Simulation summary

We ran DFT (r2SCAN) on the yttrium chromium oxide Y<sub>2</sub>CrO<sub>6</sub> [No. 121] and found that its ρ is 4.44 g/cm³, its E<sub>hull</sub> (compound itself excluded from the hull) is 8 meV per atom and its atomisation energy per atom is 6.20 eV/atom.

When the (11-20) surface of Sr2IrB [P-3m1] is calculated with DFT (r2SCAN), the work function is 3.04 eV.

We ran r2SCAN+D4 on 1T-TiS<sub>2</sub> and found that its sliding energy barrier is 2.69 meV/Å^2 and its interlayer slip barrier (harder-to-shear interface if there are two) is 2.69 meV/Å^2.

We ran hybrid DFT (HSE06) on the potassium copper antimonide K<sub>2</sub>CuSb [No. 63] and found that its calculated minimum direct band gap is 1.98 eV.

We ran DFT (r2SCAN) on β-TiLi<sub>2</sub>O<sub>3</sub> [No. 15] and found that its r2SCAN high-frequency relative permittivity is 4.37.

We ran DFT (r2SCAN) on intermetallic HoPt [No. 62] and found that its cell volume per atom is 21.5 A^3/atom.

We ran DFT (PBE) on intermetallic KPt [No. 194] and found that its total magnetic moment per atom is 0.00 μB per atom.

When B-doped Si(001) with +3% applied strain in Sb ambient (Δμ_Sb = −0.31 eV) is calculated with VASP (PBE), the Δμ at which the surface clears is -0.995 eV, the distance in chemical potential to a phase boundary is 0.58 eV and the segregation energy E<sub>seg</sub> is 0.160 eV.

We ran DFT (r2SCAN) on benitoite-type BaO9Si3Sn and found that its cell volume per atom is 13.9 A^3/atom. In the lab, it shows a volume of 13.77 Å³/atom (diffraction).

When the Hf center in a FER zeosil containing 0 Ge is calculated with our DFT code (PBE-D4), the energy released on binding H<sub>2</sub>O is 69.8 kJ/mol, the ρ is 1.97 g/cm³ and the largest free sphere diameter is 4.2 Å.

We ran r2SCAN+rVV10 on AsS2 [Pm] and found that its calculated minimum direct band gap is 0.50 eV.

We ran hybrid DFT (HSE06) on NbVO5 [Cm] and found that its calculated minimum direct band gap is 3.56 eV.

When Nb4NiP [P4/mcc] is calculated with DFT (r2SCAN), the total magnetic moment per atom is 0.00 μB per atom.

When the actinium magnesium silicide AcMgSi [No. 139] is calculated with DFT (r2SCAN), the ρ is 5.74 g/cm³, the E<sub>hull</sub> (compound itself excluded from the hull) is 28 meV per atom, the atomisation energy per atom is 3.79 eV/atom and the DOS at E<sub>F</sub> is 0.27 per eV per atom.

We ran DFT (r2SCAN) on the (311) surface of Au2ZrAl [Fm-3m] (remark: perhaps lowered by a distortion) and found that its surface energy γ is 1.33 J/m^2.

When CdSc2Se4 [Fd-3m] is calculated with r2SCAN+rVV10, the ρ is 4.86 g/cm³, the E<sub>hull</sub> (compound itself excluded from the hull) is -3 meV per atom and the atomisation energy per atom is 4.56 eV/atom.

We ran r2SCAN+rVV10 on CsLaO2 [P63/mmc] and found that its ρ is 6.06 g/cm³, its E<sub>hull</sub> (compound itself excluded from the hull) is -83 meV per atom and its atomisation energy per atom is 5.55 eV/atom.

We ran RPBE on the (001) surface of intermetallic Ba<sub>2</sub>Zn [No. 139] and found that its RPBE-calculated nitrogen adsorption energy ΔE_N* is -0.04 eV.

We ran hybrid DFT (HSE06) on LuOCl [No. 129] and found that its calculated energy band gap is 6.52 eV.

We ran hybrid DFT (HSE06) on Si(111)–CH<sub>3</sub> (ε = +0.5%) and found that its IE is 4.10 eV and its E<sub>vac</sub> − E<sub>CBM</sub> is 3.01 eV.

We ran r2SCAN+rVV10 on the sodium dysprosium chloride Na<sub>2</sub>DyCl<sub>5</sub> [No. 14] and found that its cell volume per atom is 26.7 A^3/atom.

We ran DFT (PBE) on the (001) surface of intermetallic Ca<sub>3</sub>Au<sub>4</sub> [No. 51] and found that its surface energy γ is 0.55 J/m^2.

We ran RPBE on the (0001) surface of Pd6As2Te [P-62m] and found that its RPBE-calculated hydrogen adsorption energy ΔE_H* is 0.29 eV, its RPBE-calculated sulfur adsorption energy ΔE_S* is -0.18 eV and its RPBE adsorption energy of H relative to that of S is 0.46 eV.

When the lanthanum zinc nickel oxide La<sub>2</sub>ZnNiO<sub>6</sub> [No. 148] is calculated with r2SCAN+U, the total magnetic moment per atom is 0.00 μB per atom.

When the barium aluminum zirconium oxide Ba<sub>4</sub>Al<sub>2</sub>Zr<sub>2</sub>O<sub>11</sub> [No. 194] is calculated with DFT (r2SCAN), the ρ is 5.75 g/cm³ and the atomisation energy per atom is 6.44 eV/atom.

When BiICl<sub>2</sub> [No. 2] is calculated with hybrid DFT (HSE06), the calculated energy band gap is 3.43 eV.

We ran DFT (r2SCAN) on interstitial hydrogen in CsCl-type MgPr (remark: 4f moments left out) and found that its interstitial hydrogen binding energy is 0.65 eV, its lattice volume expansion due to a single hydrogen interstitial is -2.0 Å3 and its change in total magnetic moment of the cell on adding one H atom is 0.00 μB.

When GaCaGeH [No. 156] is calculated with hybrid DFT (HSE06), the calculated minimum direct band gap is 1.81 eV.

We ran HSE (33% exact exchange) defect energies in mass action on 350 °C-annealed GaSb with an AlSb content of 40% and zinc doping of 10^18 cm⁻³ (growth conditions: 520 °C, anion share 0.5, 10^−3 bar hydrogen) (remark: in holes, at the solubility limit) and found that its log10 of the doping limit per cubic centimeter is 20.10.

When the zirconium titanium germanide ZrTi<sub>2</sub>Ge [No. 123] is calculated with DFT (r2SCAN) (remark: the magnetic order is undecided), the largest atom-resolved magnetic moment is 0.77 μB, the spontaneous magnetization is 0.00 T and the absolute spin polarisation at the Fermi level is 11 %.

When Al2O3: the α-Al2O3(0001) surface with 2 F, 2 O and 2 H added, structure c6c3c1 is calculated with our DFT code (PBEsol), the energy difference ΔE with respect to the starting configuration is -0.52 eV.

We ran our DFT code (PBE) on B-segregated Σ5(310) grain boundary in W (two solute atoms) and found that its grain boundary energy (GBE) is -2.03 J/m^2, its interfacial separation energy is 6.08 J/m^2 and its expansion normal to the grain boundary is 0.469 Å.